Computed values

Crystal; Symmetry; Theory; Calculated energy gap [eV]; observed
Mo2O5; No. 2; hybrid DFT (HSE06); 1.51; -
Cu2Sn2O5; No. 2; r2SCAN+rVV10; 0.00; -
Cu2Fe2TeSe3; No. 5; hybrid DFT (HSE06); 1.15; -
chalcopyrite AgAlS2; -; an optimally tuned hybrid with spin-orbit coupling; 3.84; band gap 3.13 eV (chalcopyrite)
Cs2TlCuMn2Te4; No. 134; r2SCAN+rVV10; 0.43; -
ScTh3P2O3N; No. 44; hybrid DFT (HSE06); 1.12; -
GeTcO4; No. 13; hybrid DFT (HSE06); 2.75; -
CuHgPCl; C2/m; r2SCAN+rVV10; 0.09; -
BiGaO3; No. 15; hybrid DFT (HSE06); 3.80; -
CsLi3Ge4; P-43m; hybrid DFT (HSE06); 2.03; -
Fe3SI4; No. 1; r2SCAN+U+rVV10; 2.24; -
NiFeAl2S5; No. 160; r2SCAN+rVV10; 0.00; -
CuCr3S5; No. 33; hybrid DFT (HSE06); 1.12; -
Cu2MoO6; No. 136; DFT (r2SCAN); 0.49; -
BaCoInO4; P21/c; r2SCAN+U; 1.63; -
Al2SiO5; No. 12; hybrid DFT (HSE06); 7.22; Al2SiO5 (Pnma): band gap 9.1 eV (single crystal, XPS valence edge plus core-level electron energy loss onset)